How well do first-principles methods describe Li14P2N6O3 (P-3)?

### Lattice constant c
| source | value | notes |
|---|---|---|
| measured | 8.085 Å | powder X-ray diffraction |
| r2SCAN | 7.948 Å | calculated |

### Lattice constant a
| source | value | notes |
|---|---|---|
| measured | 5.688 Å | powder X-ray diffraction |
| r2SCAN | 5.622 Å | calculated |